[HSE12] wurtzite-derived Mg2SbN3 (space group Cmc21), (100) surface, 5.1 Å film (remark: doubtful: it includes the strain energy of another functional's geometry): surface energy = 1.39 J/m²
[r2SCAN+rVV10] AlCuTi (space group I4mm, #107), Zn replacing Cu (ZnCu), 1 in every 9 substituted: substitution energy = 0.08 eV
[PBEsol] Zr4AuGaN2 (space group P-6m2), (11-20) surface, 6.5 Å film: work function = 3.16 eV
[optB88-vdW] L12 Pt₃Ti (space group Pm-3m, #221), Fe replacing Ti (FeTi), 1 in every 8 substituted: spin polarisation near the Fermi level = -20.11 %, net spin moment of the cell = 4.422 μB, largest spin moment on one atom = 3.241 μB
[AM05] VY₂O₅ (space group C2/c, #15), Sb replacing vanadium (Sb_V), 1 in every 4 substituted: theoretical widest gap near the Fermi level = 2.081 eV, theoretical gap between filled and empty levels = 0.059 eV
[PBEsol] NbMo5Ir2 (space group P-4m2), neutral Mo vacancy (site 2 of 2), 32-atom cell: density of states within about 0.4 eV of the Fermi level = 1.022 states/eV per atom
[DD-PBE0] MgAlNO (space group Pca21), Ga substituting for Al, 6.25% Ga: theoretical widest gap near the Fermi level = 5.292 eV, theoretical gap between filled and empty levels = 5.292 eV
[PBEsol] Cr₃InMg₂S₈ (space group R-3m, #166) (remark: not the ground state): largest spin moment on one atom = 2.776 μB
[HSE06] Zn₈N₄HF₃ (space group C222, #21): formation energy = -0.60 eV per atom
[r2SCAN+D3(BJ)-ATM] InMg₂PN₄ (space group Pmn2₁, #31), Hg replacing In (HgIn), 1 in every 8 substituted (remark: doubtful: it includes the strain energy of another functional's geometry): substitution energy = 3.41 eV
[HSE06] MnRb₂Cl₅Br (space group I4mm, #107), neutral missing Mn atom (VMn), 36-atom host supercell, chemical potentials taken from the elemental phases (remark: doubtful: it includes the strain energy of another functional's geometry): formation energy = 5.79 eV
[HSE06] CoNi2Se4 (space group C2/m), (001) surface, 10.6 Å film (remark: doubtful: it includes the strain energy of another functional's geometry): surface energy = 0.85 J/m²
[r2SCAN-L] MoNiCu (space group P-6m2): density of states within about 0.4 eV of the Fermi level = 0.485 states/eV per atom
[r²SCAN] AgAlTe₂ (silver aluminum ditelluride) (space group Pmn2₁, #31): volume = 31.0 Å³ per atom [experiment: AgAlTe2 (I-42d): volume 29.31 Å³/atom (diffraction)]
[MS-PBEl] (101)-oriented W₄VSi₃ surface (space group I4/mcm, #140), d_slab = 10.7 Å (remark: doubtful: it includes the strain energy of another functional's geometry): surface energy = 2.55 J/m²
[HSE06] Ni₄ScAs₂ (space group P4₂/mnm, #136), Y replacing Sc (YSc), 1 in every 4 substituted: density of states within about 0.4 eV of the Fermi level = 0.490 states/eV per atom
[r²SCAN] Ni₂VGe (space group P2₁/m, #11): lattice constant a = 5.048 Å, lattice constant b = 3.780 Å, lattice constant c = 5.217 Å, density = 8.325 g/cm³, mean distance to the nearest neighbour = 2.390 Å, β of the conventional cell = 105.1 °
[r2SCAN+D3(BJ)] Au₃Te₆BrCl₂ (space group P1, #1): volume = 28.8 Å³ per atom
[PBEsol] (110)-oriented PdRuP surface (space group F-43m, #216), d_slab = 3.9 Å: theoretical band gap = 0.00 eV
[N12] YTi2Ni9 (space group R-3m): formation energy = -0.35 eV per atom
[HSE06] CuAgZnSiSe2Te2 (space group C2): density = 5.494 g/cm³, mean distance to the nearest neighbour = 2.454 Å, lattice constant a = 8.162 Å, lattice constant b = 11.97 Å, lattice constant c = 5.819 Å, β of the conventional cell = 133.9 °
[r²SCAN] (001)-oriented MnP-type rhodium monogermanide surface, d_slab = 9.7 Å: work function = 4.59 eV
[PBEsol] Ru₂MnHf₃ (space group P4/mmm, #123): lattice constant a = 3.171 Å, lattice constant c = 9.540 Å, density = 13.72 g/cm³, mean distance to the nearest neighbour = 2.733 Å, mean distance from Hf to its 14 nearest neighbours = 2.931 Å
[PBEsol] ordered Hf₀.₅Zr₀.₅V₂ (space group F-43m, #216): density of states within about 0.4 eV of the Fermi level = 1.808 states/eV per atom
[r²SCAN] Cr4VTe8 (space group P-3m1), Bi substituting for Te (3-fold site), 1 in 16: lattice constant a = 7.927 Å, lattice constant c = 6.196 Å, mean distance from the doped site to its 3 nearest neighbours = 2.874 Å, change in volume per atom = 0.039 %
[SCAN] Pd₆LuNaO₈ (space group Pm-3, #200), neutral Pd self-interstitial (Pdᵢ), 32-atom host supercell, chemical potentials taken from the elemental phases (remark: doubtful: it includes the strain energy of another functional's geometry): formation energy = 4.19 eV
[r²SCAN] (110)-oriented ordered W₀.₅Mo₀.₅Ge₂ surface (space group P4/mmm, #123), d_slab = 7.0 Å: surface energy = 1.81 J/m²
[r²SCAN] InZnSc (space group P-62m, #189): lattice constant a = 7.607 Å, lattice constant c = 3.537 Å, density = 6.328 g/cm³, mean distance to the nearest neighbour = 2.805 Å, shortest distance between two atoms = 2.754 Å
[r²SCAN] GaIn₅P₂Sb₄ (space group Pmm2, #25), neutral antisite Ga on the P sublattice (GaP) (next to 2 Ga and 2 In), 24-atom host supercell, chemical potentials taken from the elemental phases: formation energy = 1.23 eV
[r²SCAN] W₂Re₃Ta₂ (space group Cm, #8): volume = 15.9 Å³ per atom
[PBEsol] cubic double perovskite strontium aluminum tantalate, Ru replacing Ta (RuTa), 1 in every 4 substituted: net spin moment of the cell = 3 μB
[HSEsol] Hf₃Fe₂Si₄ (space group C2/m, #12): theoretical band gap = 0.00 eV